Computed values

With HSE06, we obtain for Al2As5GaIn2 in I-4m2 (with the lattice vectors of In2GaAl2P5) a calculated Eg of 1.8 eV. Calculations on Ba2Br3I in P-4m2 with HSE06 yield a calculated minimum vertical band gap of 5.219 eV. Calculations on CaHPZn in R-3m with B3PW91 yield a calculated Eg of 2.0 eV. With PET-OMAD-S (machine-learned potential), we obtain for As4Ba2HfRh2Ti in C222 an average volume per atom of 22 Å³ per atom. In experiments on ZrTe (P-6m2), the volume is 23.68 Å³/atom (diffraction). With PBEsol, we obtain for WC-type zirconium monotelluride an average volume per atom of 23 Å³ per atom. Calculations on Ta3AlC2 in P63/mmc (+0.5% uniaxial strain along [0001]) with optB88-vdW yield a N(E) within ~0.4 eV of EF of 0.192 states/eV per atom. With r2SCAN, we obtain for YBiSbInO6 in R3 (at 2 GPa) a lowest optical phonon frequency at Γ (imaginary shown as negative) of 75.13 cm⁻¹, a mean high-frequency relative permittivity of 4.633, a polarization-averaged long-wavelength refractive index of 2.152 and an optical anisotropy Δn (ne − no) of -0.076. With MACE-MPA-0+D3(BJ) (machine-learned potential), we obtain for In4AlP5 in I-4m2 an average volume per atom of 25 Å³ per atom.